Computed values

## alpha-CaF2
DFT (LDA) results
cell volume per atom: 12.5 A^3/atom
expt.: volume = 13.50 Å³/atom (100 K, diffraction)

## Co3AsTe4 (space group I-42m)
DFT-PBEsol results
cell volume per atom: 23.5 A^3/atom

## orthorhombic SrGa2Se2Te2 (space group Cccm, #66)
PBE0 results
computed direct gap E_g,dir: 2.638 eV

## CuAl2-type Ta2Ni, (001) biaxial strain, ε = -1.5%
EAM (force field) results
lowest optical phonon frequency at Γ (imaginary shown as negative): 69.87 cm⁻¹

## trigonal Ti4W5 (space group P-3m1, #164)
DFT-HSE06 results
computed energy band gap: 0.00 eV

## InP, (110) biaxial strain, ε = -0.75%
DFT-PBEsol results
lowest optical phonon frequency at Γ (imaginary shown as negative): 298.3 cm⁻¹
isotropic average of the lattice thermal conductivity tensor at 300 K: 62.85 W/m·K
κ_l,avg (300 K, no isotope scattering): 63.52 W/m·K
expt.: unstrained InP (zincblende, F-43m): thermal conductivity = 68 W/(m K) (298 K)

## hexagonal Ti4Al3 (space group P6/mmm, #191)
HSE12s+SOC results
near-Fermi-level density of states (DOS, window half-width ≈ 0.2 eV): 0.387 states/eV per atom

## orthorhombic Au2AgAl (space group Immm, #71)
SevenNet-0 (machine-learned potential) results
B_0: 111 GPa

## rhombohedral LiCo2IO6 (space group R3, #146)
r2SCAN+rVV10 results
cell volume per atom: 9.7 A^3/atom

## Cd2Hg3S3Se2 (space group Imm2), +1.2% biaxial strain in the (001) plane
DFT-HSE06 results
computed energy band gap: 0.72 eV

## B2 RhAl (space group Pm-3m, #221)
DFT (LDA) results
formation enthalpy: -1.12 eV/atom
expt.: formation enthalpy = -212.7 kJ/mol (powder, direct synthesis calorimetry)

## tetragonal WMoSi4 (space group P4/nmm, #129)
r2SCAN-L results
cell volume per atom: 13.5 A^3/atom

## CaB2S4 (space group Cccm)
DD-RSH-CAM results
computed direct gap E_g,dir: 3.916 eV

## trigonal In2Al2N3P (space group P3m1, #156)
DFT-PBEsol results
remark: without LO-TO splitting
top zone-centre optical mode: 724 cm⁻¹

## orthorhombic SrSiO3 (space group P2_12_12_1, #19)
DFT-r2SCAN results
remark: without LO-TO splitting
top zone-centre optical mode: 1052 cm⁻¹

## Al8P5Sb3 (space group Pm), +0.75% biaxial strain in the (010) plane
r2SCAN+D4+SOC results
computed energy band gap: 0.72 eV